DFT results

compound	symmetry	system	functional	remark	result	measured
Hf2NbTe6	C2/m	-	rVV10	-	V/N 30.7 A^3/atom	-
CrRu4	I4/m	-	MACE-MPA-0 (machine-learned potential)	-	V/N 13.7 A^3/atom	-
LaCeNi2Bi2	P-4m2	-	PBEsol+SOC	-	electronic density of states near the Fermi level (within about 0.2 eV) 1.418 states/eV per atom; maximum local spin moment 0.634 μ_B; largest orbital moment magnitude on any atom 0.637 μ_B	-
Zr3Ti3GaBi2	P-62m	-	LAK	-	electronic density of states near the Fermi level (within about 0.2 eV) 0.252 states/eV per atom	-
Y2CoReCSi2	Cm	-	PET-OMat-S (machine-learned potential)	-	E_f -0.68 eV per atom	-
Pb5Mg2Se2Te5	R3m	+1.5% biaxial strain in the (0001) plane	GFN1-xTB (tight binding)	-	V/N 26.7 A^3/atom	-
Fe4Ni3	I4/mmm	-3.6% uniaxial strain along [001]	EAM (force field)	doubtful: it relaxed to a cell whose proportions differ from the given one's by over 8%	strain energy 2.319 meV atom⁻¹; applied uniaxial stress (σ > 0 for tension) -1.521 GPa	-
AgS	C2/c	-	MN12-SX	-	calculated band gap 0.00 eV	-
TaZnGa2	P4/mmm	-	MACE-MPA-0 (machine-learned potential)	-	E_f -0.11 eV per atom	-
ordered Ti0.75Hf0.25C	Cmmm	-1% biaxial strain in the (001) plane	HSE06	-	calculated band gap 0.00 eV	-
Ir2Cu4Al9	P-3m1	-	r²SCAN	-	electronic density of states near the Fermi level (within about 0.4 eV) 0.185 states/eV per atom	-
FeNi12Ag3	P4/mmm	-	HSE12s	doubtful: the cells may be in different spin or electronic states, so their differences needn't come from the stated change	magnetic moment 0.96 Bohr magnetons per atom	-
ZrTaW2C4	C2/m	-	optB88-vdW	-	V/N 11.3 A^3/atom	-
cadmium dolomite (MgCdC2O6)	-	-4.5% uniaxial strain along [11-20]	PBEsol	-	average electron effective mass 0.90 m_e	-
Fe2Pt2Ni3	Cmmm	+0.5% uniaxial strain along [100]	PBEsol	-	longest Pt–neighbour distance in the first coordination sphere 2.761 Å; mean transverse strain ε_trans -0.150 %	-
ordered Sn0.5Ge0.5	P21	-	r²SCAN	-	unit-cell parameter a 6.344 Å; b 6.393 Å; c-axis length 7.668 Å; calculated density 6.130 g/cm^3; average distance from each atom to its closest neighbor 2.587 Å; β (conventional cell) 90.55 deg	-
AuAlO2	I-42d	-	rev-vdW-DF2	-	electronic density of states near the Fermi level (within about 0.2 eV) 0.451 states/eV per atom	-
Gd2Ag2In	P4/mbm	-	LDA+U+SOC	-	magnetic moment 2.94 Bohr magnetons per atom	-
K2CuAgHf2S6	Amm2	-	PBEsol	-	V/N 21.4 A^3/atom	-
1T-palladium disulfide	-	-	M06-SX	-	calculated band gap 0.00 eV	PdS2 (Pbca): band gap 0.7 eV
C7H8O2Te	P-1	-	rVV10	without LO-TO splitting	highest phonon wavenumber at q = 0 (without LO–TO splitting) 3146 1/cm	-
ZrGa	Cmcm	on the lattice of ZrSi	HSE06	-	calculated band gap 0.00 eV	-
ordered TaW0.5Mo2.5	I4/mmm	-	HSE06	-	E_f -0.15 eV per atom	-
Pb4CdTe5	C2/m	at 6 GPa	r²SCAN	-	calculated smallest direct gap 1.101 eV	-